Simulation summary

anatase TiO2 [I4_1/amd], (100) plane strained biaxially by -1%
functional: DFT (r2SCAN)
electron band mass: 0.61 mₑ
measured: unstrained TiO2 (anatase, I41/amd): electron mass = 1 m_e (smallest effective mass, slightly oxygen-deficient)

orthorhombic ordered PbZr0.5Ti0.5O3 [Amm2]
functional: PBEsol+U
electron band mass: 0.31 mₑ

trigonal Pb2CaI6 [P3m1]
functional: DFT (LDA)
electron band mass: 0.32 mₑ

monoclinic ordered In1.5Al0.5BN3 [Cm]
functional: DFT (PBEsol)
electron band mass: 0.21 mₑ

cubic SrTiO3 [Pm-3m], (111) plane strained biaxially by -4.5%
functional: DFT (r2SCAN)
electron band mass: 0.55 mₑ
measured: SrTiO3 (Pm-3m): electron mass = 1.8 mₑ (roughly, a density-of-states mass, at light doping, below 9 K, from the electronic specific heat, on Nb-doped single crystals)

Mg3Zn2Cd3S8 [Pm]
functional: DFT (LDA)
electron band mass: 0.18 mₑ

3C-SiC, (001) plane strained biaxially by +0.5%
functional: DFT (PBE)
electron band mass: 0.29 mₑ
measured: unstrained SiC (zincblende, F-43m): electron mass = 0.31 m_e

monoclinic ordered Ga0.75Al0.25N [Cm], +3% strain along the [001] axis, no transverse cell relaxation
functional: DFT (PBEsol)
electron band mass: 0.19 mₑ